DFT results

Ag4AsF [R-3m], at 10 GPa by PW91 => theoretical band gap 0.00 eV
ordered In0.8Ga0.2P [No. 44], +3% uniaxial strain along [001], other dimensions held by DFT (PBEsol) => theoretical band gap 0.47 eV; vs experiment: unstrained In0.8Ga0.2P (alloy, F-43m): band gap 1.54 eV (single crystal, 300 K, direct, absorption)
Na3ClI2 [P-3m1] by HSE06@PBE => theoretical band gap 4.18 eV
ordered BaZr0.5Ti0.5O3 [No. 123], -4.5% biaxial strain in the (001) plane by PBE0 => theoretical band gap 4.02 eV; vs experiment: unstrained BaZr0.5Ti0.5O3 (alloy, Pm-3m): band gap 3.3 eV (diffuse reflectance)
SnGe7Si4 [No. 8] by DFT (PBE) => theoretical band gap 0.00 eV
LiInS2 (lithium thioindate) [No. 33], +2.25% shear strain between [100] and [010] by DFT (PBE) => theoretical band gap 2.17 eV; vs experiment: unstrained LiInS2 (Pna21): band gap 3.57 eV (298 K)
Cu2ZnSnSe4 (CZTSe) [No. 121] by PBE+D3(BJ) => theoretical band gap 0.00 eV; vs experiment: Cu2ZnSnSe4 (I-4): band gap 1.0 eV
ordered Ga0.5Al0.5Bi [No. 115] by PBE0 => theoretical band gap 0.67 eV
PtPdAu2 [P2/m], -0.75% uniaxial strain along [100] by DFT-LDA => theoretical band gap 0.00 eV
Zr3Se5Te [No. 156] by PBE+D3(BJ) => theoretical band gap 0.00 eV
LuSBr [No. 59] by rev-vdW-DF2 => theoretical band gap 2.75 eV
In2GaP2Sb [P3m1] by HSE06 hybrid DFT (remark: doubtful: the step to a band edge, which was taken from another method's bands, may not hold here) => theoretical band gap 0.00 eV